Simulation summary

CrB (space group Cmcm, no. 63)
functional: MS-B86bl
volume: 8 Å³ per atom
experiment: volume = 8.55 Å³/atom (diffraction)

MgSc2CSn (space group P4/mmm)
functional: BEEF-vdW
volume: 18 Å³ per atom

YSeO3F (space group P21/m, no. 11), -0.75% uniaxial strain along [100]
functional: PET-MAD-S 1.6 (machine-learned potential)
volume: 17 Å³ per atom

AlB4P4Sb (space group I-4)
functional: MS0
volume: 14 Å³ per atom

MgPd2Ag (space group Fm-3m, no. 225)
functional: r2SCAN
volume: 16 Å³ per atom

Li2BaTiO4 (space group I-42m)
functional: HSE06
volume: 13 Å³ per atom

BaPdGe3 (space group I4mm, no. 107), at 0.5 GPa
functional: SCAN
volume: 21 Å³ per atom

AlPO4 (space group P21, no. 4), +1.2% biaxial strain in the (001) plane
functional: PET-OMat-S (machine-learned potential)
volume: 17 Å³ per atom
experiment: unstrained AlPO4 (P3121): volume = 12.86 Å³/atom (diffraction)

AgMg2Ga (space group R3m)
functional: PBEsol
volume: 19 Å³ per atom

VNi5 (space group P-1, no. 2)
functional: MACE-MPA-0 (machine-learned potential)
volume: 11 Å³ per atom

WMnFeAl (space group F-43m), +1% biaxial strain in the (001) plane
functional: r2SCAN
volume: 12 Å³ per atom

V6CuPd (space group Pm-3)
functional: r2SCAN
volume: 13 Å³ per atom